First-principles data

Compound	Symmetry	System	Method	Remark	Result	experiment
HfV2N	P4/nmm, tetragonal	lattice fixed to that of TiV2N	SevenNet-l3i5 (machine-learned potential)	without LO-TO splitting	highest zone-center phonon 614 cm⁻¹	-
tetrachloromethane	I-42m, tetragonal	-	LDA	-	volume 21.8 Å³ per atom	-
manganese metasilicate	R-3, rhombohedral	(0001) plane strained biaxially by +1.6%	MACE-MPA-0 (machine-learned potential)	without LO-TO splitting	highest zone-center phonon 728 cm⁻¹	-
Nb10FeRe	I4/mmm	-	LDA	-	magnetic moment 0.03 μB per atom	-
BaCuIn5	P4/mmm, tetragonal	-	MACE-MPA-0 (machine-learned potential)	-	elastic constant C44 15.07 GPa; Poisson's ratio (Hill average) 0.286; longitudinal speed of sound in a polycrystal 2.993 km/s; transverse speed of sound in a polycrystal 1.637 km/s; elastic Debye temperature 181.0 K	-
Hf3ZrCN3	Immm	-	r²SCAN	-	formation energy -1.75 eV per atom	-
Hf3TiSe5Te3	P3m1, trigonal	-	LDA	-	density of states within about 0.4 eV of the Fermi level 0.308 states/eV per atom	-
BAl3P3As	Pmm2, orthorhombic	-	r²SCAN	-	hole mass (harmonic mean over directions) 0.327 m_e	-
Ge2N2O	Cmc21	-	r²SCAN	-	static dielectric constant 7.1	-
Cu2CdTiS4	I-42m, tetragonal	uniaxial ε_[100] = -1.5%, ε⊥ = 0	GLLB-SC	-	calculated smallest direct gap 1.826 eV	-
zinc(II) selenide	R3m, rhombohedral	(0001) plane strained biaxially by -2%	Stillinger-Weber (force field)	without LO-TO splitting	highest zone-center phonon 346 cm⁻¹	unstrained ZnSe (zincblende, F-43m): highest zone-centre phonon 207 cm⁻¹ (Raman scattering)
Sc4PdNi2Cu	R-3m, rhombohedral	(10-10) plane strained biaxially by +0.5%	PBEsol	-	volume 16.2 Å³ per atom	-
FrCdCl3	Pm-3m	+0.75% shear strain between [110] and [001]	SG4	-	static dielectric constant 11.7	-
La3Y3InGa2Ge3	C2, monoclinic	-	MACE-MPA-0 (machine-learned potential)	-	transverse speed of sound in a polycrystal 2.360 km/s; elastic Debye temperature 262.9 K	-
BaZn4Si3	P4/mmm	-	r²SCAN	-	volume 18.9 Å³ per atom	-
Ca2Mn3AgGe4	C222, orthorhombic	-	HSE06	-	density of states within about 0.4 eV of the Fermi level 0.260 states/eV per atom; spin polarisation near the Fermi level -25.25 %; largest spin moment on one atom 4.389 μB; energy of mixing from CaAg2Ge2 and CaMn2Ge2 in the I4/mmm structure -15.24 meV/atom	-